First-principles data

lanthanum scandium oxide (LaScO<sub>3</sub>) [P3m1], under an applied pressure of 8 GPa
functional: optB86b-vdW
calculated smallest direct gap: 3.929 eV
experiment: LaScO3 (Pnma) at ambient pressure: band gap = 6.0 eV (onset of optical conductivity)

α-GeSe
functional: SCAN
remark: doubtful: it includes the strain energy of another functional's geometry
formation energy: -0.17 eV per atom
experiment: formation enthalpy = -50.3 kJ/mol (298.15 K)

IrCuAl intermetallic [F-43m]
functional: DFT-PBEsol
density of states within about 0.2 eV of the Fermi level: 0.453 states/eV per atom
mean Fermi velocity: 4.958 10⁵ m/s
shear modulus (Hill average): 8.53 GPa
Young's modulus (Hill average): 25.17 GPa
elastic constant C11: 187.4 GPa
elastic constant C12: 166.2 GPa

Zr<sub>3</sub>Mn<sub>8</sub>Al intermetallic [Cm]
functional: DFT-PBE
magnetic moment: 0.00 μB per atom

Al<sub>2</sub>SiO<sub>5</sub> [C2/c]
functional: DFT-PBE
volume: 8.8 Å³ per atom
experiment: Al2SiO5 (P-1): volume = 9.14 Å³/atom (diffraction)

ZrSi<sub>4</sub>C<sub>3</sub>Ge<sub>2</sub> [R3m], under an applied pressure of 6 GPa
functional: DFT-PBEsol
remark: doubtful: the cells may differ in a second way, such as a distortion that only some of them made, so their differences needn't come from the stated change
lattice constant a: 3.050 Å
lattice constant c: 49.84 Å
density: 4.776 g/cm³
mean distance to the nearest neighbour: 2.054 Å
shortest distance from C to its first shell of neighbours: 1.846 Å
longest distance from C to its first shell of neighbours: 1.916 Å

lithium silver antimonide (Li<sub>2</sub>AgSb) [F-43m]
functional: PET-OMat-S (machine-learned potential)
volume: 18.5 Å³ per atom
experiment: volume = 17.83 Å³/atom (diffraction)

Ba2In2O5 [Ima2], -2.25% uniaxial strain along [100], other dimensions held
functional: HSE06@PBE
calculated band gap: 2.37 eV
experiment: Ba2In2O5 (Ima2): optical gap = 2.94 eV (at an unstated temperature, by diffuse reflectance spectroscopy, on a polycrystal)

Mg4TeO7 [F-43m]
functional: PBEsol+D3
electron effective mass: 0.29 electron masses

magnesium copper zinc oxide (MgCu<sub>2</sub>Zn<sub>3</sub>O<sub>6</sub>) [R3]
functional: SevenNet-l3i5 (machine-learned potential)
bulk modulus: 114 GPa

cesium lead cadmium bromide (Cs<sub>2</sub>PbCdBr<sub>6</sub>) [Pmm2], uniaxial strain ∥ [010]: +1.2%
functional: DFT (LDA)
volume: 35.1 Å³ per atom

CoTeVO<sub>6</sub> [P4<sub>2</sub>nm]
functional: DFT-r2SCAN
magnetic moment: 0.45 μB per atom

HfW3C2 [P63/mmc], -1% biaxial strain in the (0001) plane
functional: PET-OMAD-S (machine-learned potential)
volume: 13.0 Å³ per atom

berlinite (AlPO<sub>4</sub>) [P3<sub>1</sub>21], under an applied pressure of 10 GPa
functional: DFT-PBEsol
volume: 10.7 Å³ per atom
experiment: AlPO4 (P3121) at ambient pressure: volume = 12.86 Å³/atom (diffraction)

Y<sub>3</sub>ScCu<sub>4</sub> intermetallic [Im-3m], biaxial ε<sub>∥</sub> = -0.5%, (111) plane
functional: DFT-PBEsol
volume: 19.1 Å³ per atom

barium lead tin oxide (BaPbSn<sub>2</sub>O<sub>6</sub>) [P4/mmm], uniaxial strain ∥ [100]: +0.5%
functional: SevenNet-l3i5 (machine-learned potential)
energy relative to the unstrained cell: 0.240 meV/atom
uniaxial stress, positive in tension: 1.060 GPa

zinc-blende CdTe [F-43m], under an applied pressure of 4 GPa
functional: DFT-PBEsol
electron effective mass: 0.07 electron masses
experiment: CdTe (F-43m) at ambient pressure: electron mass = 0.11 m_e (density-of-states)

SnGe<sub>2</sub>Si<sub>3</sub>N<sub>8</sub> [Pm], biaxial ε<sub>∥</sub> = +1.2%, (010) plane
functional: PET-MAD-S 1.6 (machine-learned potential)
volume: 12.1 Å³ per atom

cesium lithium cadmium fluoride (CsLiCdF<sub>4</sub>) [P4/mmm], keeping the CsLiCoF<sub>4</sub> lattice
functional: r2SCAN+rVV10
electron effective mass: 0.56 electron masses

barium strontium titanium oxide (BaSrTi<sub>2</sub>O<sub>6</sub>) [Cm], +1.5% shear, axes [100] and [010]
functional: DFT-PBEsol
remark: doubtful
hole mass (harmonic mean over directions): 1.203 m_e

magnesium lead oxide (MgPbO<sub>2</sub>) [P4/nmm]
functional: DFT-PBE
formation energy: -1.60 eV per atom

SrTiO<sub>2</sub>Se [Pmm2]
functional: vdW-DF-cx
volume: 17.5 Å³ per atom

Nowotny–Juza LiZnP, +2% biaxial (001) strain at constant perpendicular cell length
functional: mBJ
hole mass (harmonic mean over directions): 0.306 m_e

Hf<sub>2</sub>GeO<sub>6</sub> [P-3m1]
functional: MACE-MPA-0 (machine-learned potential)
lowest optical phonon at the zone centre (negative if imaginary): -89.52 cm⁻¹